Computed values

DFT (LDA) predicts that ordered GaSe0.5S0.5 (P-6m2) has a hole mass (harmonic mean over directions) of 0.254 m_e.
DFT-PBE predicts that rock-salt SiC (Fm-3m) (+2.4% uniaxial strain along [111]) (remark: without LO-TO splitting) has a top optical phonon of 351 cm⁻¹. Experiment gives unstrained SiC (3-layer polytype, F-43m) a highest zone-centre phonon of 795 cm⁻¹ (Raman).
DFT-PBEsol gives ordered Al0.25Ga0.75N (P3m1) (remark: without LO-TO splitting) a top optical phonon of 756 cm⁻¹.
PET-OMAD-S (machine-learned potential) predicts that Ruddlesden-Popper Ba2PbO4 (I4/mmm) (+5.4% shear strain between [001] and [110]) has a lowest optical phonon at the zone centre (negative if imaginary) of 60.35 cm⁻¹.